Computed values

Crystal	Symmetry	System	Theory	Remark	Volume [Å³ per atom]	lab value
La2PdZnAs2O2	P-4m2	-	WC	-	18.2	-
Zr3NbN	Pm-3m	-	PET-OMat-S (machine-learned potential)	-	18.3	-
C6H28N6S6Pb2	P-1	-	DFT-r2SCAN	doubtful: the cell isn't fully relaxed	11.4	-
Br2 I2 S3 W2	#1	-	rev-vdW-DF2	-	29.2	-
Ba4TiRu3O12	R-3m	at 7.5 GPa	DFT-PBEsol	doubtful	12.5	-
Ba2 S1 Te1	#129	-	DFT-HSE06	-	42.7	-
Cd2SnSiAs4	C2	-	DFT-r2SCAN	-	26.1	-
Cd3Zn3SeTe5	P2/m	at 6 GPa	CHGNet 0.3.0 (machine-learned potential)	-	23.4	-
B6 Pu1	#123	-	DFT-PBEsol	-	9.7	B6 Pu1 (Pm-3m): volume = 10.14 Å³/atom (diffraction)
O8 Ti3 V1	#71	-	DFT-r2SCAN	-	10.3	-
Ag1 Al4 Ni1 Pt1 Ru1	#47	-	DFT (LDA)	-	13.3	-
Mg3 Sn5	#47	-	DFT-r2SCAN	-	24.4	-